Calculated properties

| Crystal | Symmetry | Case | Functional | Remark | Result | experimental value |
|---|---|---|---|---|---|---|
| AsSn<sub>3</sub>Te<sub>2</sub> | C2/m | - | DFT (LDA) | doubtful: it includes the strain energy of another functional's geometry | energy of formation -0.16 eV per atom | - |
| Ge<sub>3</sub>O<sub>14</sub>Sc<sub>4</sub>Si | R-3m | - | WC | doubtful: it includes the strain energy of another functional's geometry | energy of mixing from Sc2Si2O7 and Sc2Ge2O7 in the Fd-3m structure 1.764 meV/atom | - |
| Ca<sub>2</sub>IrRuSn<sub>4</sub> | Amm2 | hafnium replacing calcium (next to 3 Ir and 10 Sn), 1 in every 8 substituted | DFT (r2SCAN) | - | lattice constant a 7.593 Å; lattice constant b 4.292 Å; lattice constant c 10.77 Å; mean distance from the doped site to its 13 nearest neighbours 3.269 Å; change in volume per atom -1.702 % | - |
| O<sub>3</sub>SeSr | P2<sub>1</sub>/m | - | DFT (PBEsol) | - | volume 15.1 Å³ per atom | volume = 15.29 Å³/atom (295 K, diffraction) |